Computed values

compound & space group & case & theory & remark & result & observed \\
\hline
Li6O2ClBr & P4/mmm & neutral Cl-on-Br antisite, 40-atom cell & r2SCAN & - & calculated widest gap near the Fermi level 5.338 eV; calculated gap between filled and empty levels 5.338 eV & - \\
ScAl₂InO₆ & R3 & - & PBEsol & doubtful & hole mass (harmonic mean over directions) 4.758 m_e & - \\
(1 1 0)-oriented cubic GaP surface & - & 5.8 Å thick film & HSE06@PBE & - & electron affinity 4.81 eV & electron affinity = 3.45 eV (single crystal, (110) face, cleaved surface, approximate preliminary value, photoemission) \\
CSi4 & C2/m & - & PBE & - & lattice constant a 6.989 Å; lattice constant b 2.577 Å; lattice constant c 16.18 Å; density 2.893 g/cm³; mean distance to the nearest neighbour 2.144 Å; β of the conventional cell 101.5 ° & - \\
Zn3InGaO6 & R3m & - & PBE & - & calculated widest gap near the Fermi level 1.083 eV; calculated gap between filled and empty levels 1.083 eV & Zn3InGaO6 (amorphous): optical gap = 2.95 eV (298 K, nominal target composition, film Zn content differs, Tauc plot) \\
15R-ZnS & - & substitutional selenium impurity at the sulfur site (Se_S) (site 4 of 5), 1 out of 20 & r2SCAN & - & substitution energy 0.38 eV & - \\
hexagonal close-packed Rh & - & - & PBEsol & - & volume 13.7 Å³/atom & Rh (Fm-3m): volume = 13.75 Å³/atom (diffraction) \\
LaRuSi₃ & I4mm & - & r2SCAN & - & density of states within about 0.2 eV of the Fermi level 0.356 states/eV per atom & - \\
ordered Ga₀.₅Al₀.₅N & Cm & neutral gallium-on-aluminum antisite defect (Ga_Al) (site 1 of 3), 24-atom host supercell, chemical potentials taken from the elemental phases & PBEsol & - & formation energy 1.80 eV & - \\
ZrSnS₄ & P2/m & ultrathin sheet, 3 monolayers & rVV10 & doubtful: the gap is so narrow that the bands may be crossed or inverted & calculated smallest direct gap 0.823 eV & - \\
YAl₃N₄ & Pmmm & - & LDA & - & volume 9.8 Å³/atom & - \\
InGaAl2N4 & Cm & neutral Ga vacancy (site 1 of 2), 32-atom cell & r2SCAN & - & calculated widest gap near the Fermi level 0.761 eV; calculated gap between filled and empty levels 0.000 eV & - \\
ordered Al₀.₇₅In₀.₂₅P & P4̄3m & neutral indium-site vacancy (V_In), 32-atom host supercell, chemical potentials taken from the elemental phases & PBEsol & - & formation energy 4.44 eV & - \\
Pd2Si & P-62m & Al substituting for Si (site 2 of 2), 11.1% Al & rev-vdW-DF2 & - & density of states within about 0.4 eV of the Fermi level 0.243 states/eV per atom & - \\
(0001)-oriented Li₃Al₂ surface & R3̄m & 14.1 Å thick film & r2SCAN & - & density of states within about 0.2 eV of the Fermi level 0.444 states/eV per atom & - \\
RuB₂ & Pmmn & - & PBEsol & - & calculated band gap 0.00 eV & band gap = 0 eV (a metal, no gap) \\
rock-salt NaF & Fm3̄m & substitutional chlorine impurity at the fluorine site (Cl_F), 1 out of 16 & SevenNet-l3i5 (machine-learned potential) & - & substitution energy 2.56 eV & - \\
cubic TaC & - & neutral tantalum-site vacancy (V_Ta), 32-atom supercell, Ta-rich conditions & PBE & - & formation energy 4.03 eV & - \\
wurtzite AlN & - & substitutional carbon impurity at the nitrogen site (C_N), 1 out of 18 & PBEsol & - & lattice constant a 3.133 Å; lattice constant c 4.965 Å; mean distance from the doped site to its 4 nearest neighbours 1.956 Å; change in volume per atom 0.987 % & - \\
(1 0 0)-oriented ordered Zr₀.₅Ti₀.₅O₂ surface & I4̄m2 & 7.8 Å thick film & PBEsol & - & ionization potential 6.85 eV & - \\
zinc-blende MgSe & F4̄3m & - & r2SCAN+D3(BJ) & - & volume 25.9 Å³/atom & - \\
ZrVCo₂Si₂ & Pmn2₁ & - & PBE & - & volume 13.5 Å³/atom & - \\
(0 1 0)-oriented MoFeAl₆ surface & C2/m & 5.5 Å thick film & SevenNet-l3i5 (machine-learned potential) & - & surface energy 1.47 J/m2 & - \\
C & Ia3̄ & substitutional gallium (Ga_C), 1 out of 32 & PW91 & - & net spin moment of the cell 0.954 μB; largest spin moment on one atom 0.186 μB & - \\